Computed values

crystal, space group, system, functional, remark, cell volume per atom [Å³ per atom], measured
Co3Pd2, R-3m, spins ferromagnetic, r2SCAN, -, 13, -
rhombohedral Co3GePdSi3, "R3, no. 146", at 20 GPa, PET-OMAD-S (machine-learned potential), -, 11, -
rhombohedral Ge4Si, "R-3m, no. 166", -, r2SCAN, -, 22, -
hexagonal Bi2Hf6Sn, "P-6, no. 174", -, PET-MAD-S 1.6 (machine-learned potential), -, 23, -
rhombohedral AlBr6Ti, "R-3, no. 148", -, r²SCAN+D3(BJ), -, 25, -
orthorhombic HfNO2Y, "I212121, no. 24", at 20 GPa, r2SCAN, -, 12, -
montroydite (HgO), Pnma, +0.75% uniaxial strain along [100], PBEsol+D3(BJ), doubtful: it relaxed to a cell whose proportions differ from the given one's by over 8%, 14, unstrained HgO (Pnma): volume = 16.07 Å³/atom (diffraction)
trigonal MoPd2Ti3, "P-3m1, no. 164", at 12 GPa, EAM (force field), -, 16, -
hexagonal RuB (ruthenium monoboride), "P-6m2, no. 187", at 1.5 GPa, PET-MAD-S 1.6 (machine-learned potential), -, 10, -
tetragonal Al5Mn4Ni, "P4/mmm, no. 123", +1% biaxial strain in the (100) plane, PET-OMat-S (machine-learned potential), -, 13, -
trigonal S2Se2TiW, "P3m1, no. 156", -, rev-vdW-DF2, -, 20, -
tetragonal Au2CdGeTe4, "I-42m, no. 121", -, r2SCAN, -, 32, -
rhombohedral HfN4Ti2V, "R3m, no. 160", -, r2SCAN, -, 10, -
Sr4CuAg3Zn2, Cm, -, HSE06, -, 28, -
orthorhombic HfLaNO2, "Pmma, no. 51", at 2.5 GPa, PBEsol, -, 14, -
alpha-rhombohedral boron, -, -, PBEsol, -, 7, volume = 7.32 Å³/atom (diffraction)
tetragonal Cd2Hg2Se5Zn, "I-4m2, no. 119", +1% uniaxial strain along [001], r2SCAN, -, 28, -
orthorhombic B2CoMn, "Pmc21, no. 26", at 2 GPa, LDA, doubtful, 8, -
tetragonal F2GaH4La, "I4/mmm, no. 139", -, vdW-DF, -, 18, -
Hf4N3, C2/m, -1% biaxial strain in the (001) plane, PBEsol, -, 13, -
Cu2CdSiSe3Te, Cm, -, MACE-MPA-0 (machine-learned potential), -, 25, -
La2PdPtGa4Al8, I4/mmm, -, vdW-DF3-opt1, -, 19, -
trigonal CaSn2Te3, "P-3m1, no. 164", +1% biaxial strain in the (0001) plane, r2SCAN, -, 33, -
trigonal Al2Cd2Te5, "P-3m1, no. 164", -, rev-vdW-DF2, -, 31, -
tetragonal F5In2OW, "I4mm, no. 107", -, PBEsol, -, 18, -
orthorhombic Co3CuNb8, "C222, no. 21", -, PET-OMat-S (machine-learned potential), -, 16, -
monoclinic CrRhTa2V2, "Cm, no. 8", -, PET-OMat-S (machine-learned potential), -, 15, -
rhombohedral Pt (platinum), "R-3m, no. 166", -1% biaxial strain in the (0001) plane, MEAM (force field), -, 15, unstrained Pt (Fm-3m): volume = 15.08 Å³/atom (diffraction)
BaSr2CdSb2O, I4mm, -, MACE-MPA-0 (machine-learned potential), -, 31, -
trigonal As2Lu3Se, "P-3m1, no. 164", -, MS-B86bl, doubtful: the cell isn't fully relaxed, 23, -
NaTaI6, C2/m, -, r²SCAN+D3(BJ), -, 39, -
FeB, Pnma, -, SevenNet-0 (machine-learned potential), -, 8, "volume = 8.23 Å³/atom (300 K, diffraction)"